Simulation summary

| compound | space group | method | result | measured |
|---|---|---|---|---|
| GaVI3 | Cmcm | DFT-HSE06 | calculated least direct gap 3.05 eV | - |
| orthorhombic Sc3B5O12 | Pmna | DFT-HSE06 | calculated least direct gap 6.10 eV | - |
| cubic WCu3O6 | Pa-3 | DFT-HSE06 | calculated least direct gap 3.50 eV | - |
| La2ZnPdO6 | P21/c | DFT-HSE06 | calculated least direct gap 3.03 eV; calculated band gap with spin-orbit coupling 2.99 eV; density 7.29 g/cm³; energy above competing phases -6 meV/atom | - |
| cubic Na2KSb | Fm-3m | DFT-HSE06 | calculated least direct gap 1.52 eV; calculated band gap with spin-orbit coupling 1.33 eV | band gap = 1.0 eV |
| BaC2 | P3121 | DFT-HSE06 | calculated least direct gap 3.64 eV | - |
| monoclinic Bi11GdGe12Te36 | C2 | DFT-HSE06 | calculated least direct gap 0.66 eV | - |
| monoclinic Sc4Se5S | C2/m | DFT-HSE06 | calculated least direct gap 0.59 eV; calculated band gap with spin-orbit coupling 0.40 eV | - |
| monoclinic Y2CaBaF10 | Cc | DFT-HSE06 | calculated least direct gap 9.22 eV | - |
| cubic ZrBaO3 | Pm-3m | DFT-HSE06 | calculated least direct gap 4.99 eV; calculated band gap with spin-orbit coupling 4.69 eV; density 6.23 g/cm³; energy above competing phases -48 meV/atom | smallest direct gap = 5.3 eV (cubic perovskite, Γ-Γ), band gap = 5.02 eV (powder, diffuse reflectance), density = 6.24 g/cm³ (cubic perovskite) |
| alpha-GeSe | Pnma | DFT-HSE06 | calculated least direct gap 1.41 eV; calculated band gap with spin-orbit coupling 1.08 eV | smallest direct gap = 1.15 eV (single crystal, room-temperature absorption), band gap = 1.2 eV (optical) |
| tetragonal AgI | I4/mmm | HSE06+D3 | calculated least direct gap 2.25 eV; calculated band gap with spin-orbit coupling 1.30 eV; density 6.57 g/cm³; energy above competing phases 51 meV/atom | AgI (P63mc): band gap = 2.8 eV; AgI (phase not stated): band gap = 2.82 eV, density = 5.62 g/cm³ |
| monoclinic BeB2O4 | Cc | DFT-HSE06 | calculated least direct gap 9.97 eV; density 3.17 g/cm³; energy above competing phases 21 meV/atom | - |
| Sn(IO3)4 | P-1 | DFT-HSE06 | calculated least direct gap 4.39 eV | band gap = 3.96 eV |
| full-Heusler TiRu2Si | - | r2SCANh | calculated least direct gap 1.20 eV; density 8.81 g/cm³; energy above competing phases -156 meV/atom | - |
| trigonal SnTiAg4S6 | P3 | DFT-HSE06 | calculated least direct gap 0.98 eV; calculated band gap with spin-orbit coupling 0.84 eV | - |